{"compound": "TaAlO4", "space_group": "#60", "method": "r2SCANh", "volume [Å³/atom]": 9.9, "expt.": "volume = 10.06 Å³/atom (diffraction)"}
{"compound": "BaPtB2O6", "space_group": "#148", "method": "r2SCAN meta-GGA", "volume [Å³/atom]": 12.5}
{"compound": "La2FeRhSi2", "space_group": "P-4m2", "method": "r2SCAN meta-GGA", "volume [Å³/atom]": 21.0}
{"compound": "La2Pd15Ag2", "space_group": "R-3m", "method": "r2SCAN meta-GGA", "volume [Å³/atom]": 17.4}